First-principles data

rutile GeO₂, +2% biaxial strain in the (001) plane | LDA | calculated minimum direct energy gap 1.334 eV [measured: unstrained GeO2 (rutile, P42/mnm): band gap = 4.68 eV]
tungsten oxide WO₃ [P4/nmm, No. 129], -4.5% biaxial strain in the (110) plane | GW (G0W0 from PBE) | calculated minimum direct energy gap 1.188 eV [measured: unstrained WO3 (P21/c): smallest direct gap = 3.5 eV (direct optical gap, photoelectrochemical)]
cadmium lead oxide CdPbO₂ [P4mm, No. 99], at 1.5 GPa | HSE06@PBE | calculated minimum direct energy gap 2.829 eV
Al₃P₂As [P3m1, No. 156], on the lattice of Ga3P2As | HSE06@PBE | calculated minimum direct energy gap 3.305 eV
SnSSe, isolated sheet | HSE06@PBE | calculated minimum direct energy gap 1.256 eV
tungsten molybdenum selenide WMoSe₄ [P-6m2, No. 187], +2% biaxial strain in the (0001) plane, other dimensions held | HSE06@PBE (remark: doubtful: the k-points may have missed a band edge, or a crossing of bands) | calculated minimum direct energy gap 1.722 eV [measured: unstrained WMoSe4 (alloy, P63/mmc): smallest direct gap = 1.6 eV (80 K, reflectance)]
In2GaAlN4 [Cm], +0.8% biaxial strain in the (001) plane | vdW-DF-cx | calculated minimum direct energy gap 0.891 eV
K₃S₂O [P3, No. 143], +1.6% biaxial strain in the (0001) plane | PBE0@PBE | calculated minimum direct energy gap 3.612 eV
CO₂ [P6₂22, No. 180] | PBE+D3(BJ) | calculated minimum direct energy gap 6.303 eV
potassium tantalum niobium oxide K₃Ta₂NbO₉ [P-3m1, No. 164] | HSE06@PBE | calculated minimum direct energy gap 3.910 eV
Ba3CdSb2O9 [P-3m1] | HSE06 | calculated minimum direct energy gap 1.672 eV
Be₄TeO₇ [F-43m, No. 216] | PBE0@PBE | calculated minimum direct energy gap 4.016 eV
CdSiCS [P3m1], -1.5% uniaxial strain along [0001], other dimensions held | r2SCAN | calculated minimum direct energy gap 1.416 eV
CaCNP [R3m] | HSEsol | calculated minimum direct energy gap 2.598 eV
cadmium zinc fluoride CdZnF₄ [Cmmm, No. 65] | HSE06@PBE | calculated minimum direct energy gap 5.346 eV
sulvanite-type Cu₃TaSe₄ [P-43m, No. 215], +2.4% uniaxial strain along [111], other dimensions held | r2SCAN | calculated minimum direct energy gap 2.206 eV
Ge₂Sc₂Te₅ [P-3m1, No. 164] | r2SCAN | calculated minimum direct energy gap 0.744 eV
lead titanium tin oxide Pb₃Ti₂SnO₉ [P4mm, No. 99], +1.5% biaxial strain in the (001) plane | HSE06 | calculated minimum direct energy gap 3.131 eV
Zn4InScO7 [P63/mmc], +2% biaxial strain in the (0001) plane | PBE | calculated minimum direct energy gap 1.181 eV
zirconium chloride ZrCl₄ [P2/c, No. 13] | HSE06@PBE | calculated minimum direct energy gap 5.210 eV
MgSiO₃ [Imm2, No. 44], started as Cm | HSE06@PBE | calculated minimum direct energy gap 6.558 eV [measured: MgSiO3 (enstatite, Pbca): band gap = 8.8 eV (300 K, normal-incidence specular reflectance)]
AlSi₂NbO₈ [I-4m2, No. 119] | TASK | calculated minimum direct energy gap 4.356 eV
B1 NaBr, -2.4% biaxial strain in the (001) plane | LAK | calculated minimum direct energy gap 5.402 eV [measured: unstrained NaBr (Fm-3m): band gap = 7.4 eV]
MgGeZnO₃ [P3m1, No. 156] | LDA | calculated minimum direct energy gap 1.118 eV
GeSi₂N₄ [P2₁/m, No. 11] | RPBE | calculated minimum direct energy gap 3.970 eV
SnSi₂Ge₃ [Imm2, No. 44] | HSE06@PBE | calculated minimum direct energy gap 1.107 eV
Ga₄NPAs₂ [I-4, No. 82] | HSE06 | calculated minimum direct energy gap 1.262 eV
Zn₄S₃Se [P3m1, No. 156], +1% biaxial strain in the (0001) plane | HSE06@PBE | calculated minimum direct energy gap 2.727 eV
indium aluminum phosphide InAl₂P₃ [P3m1, No. 156], +2% uniaxial strain along [1-100] | LAK | calculated minimum direct energy gap 2.615 eV
Mo3SSe3Te2, sheet | HSE06@PBE | calculated minimum direct energy gap 1.948 eV
SiGe [P3m1, No. 156] | PBE0 | calculated minimum direct energy gap 2.175 eV
rock-salt AlN | PBE0@PBE | calculated minimum direct energy gap 7.820 eV [measured: AlN (F-43m): smallest direct gap = 5.93 eV (film, spectroscopic ellipsometry)]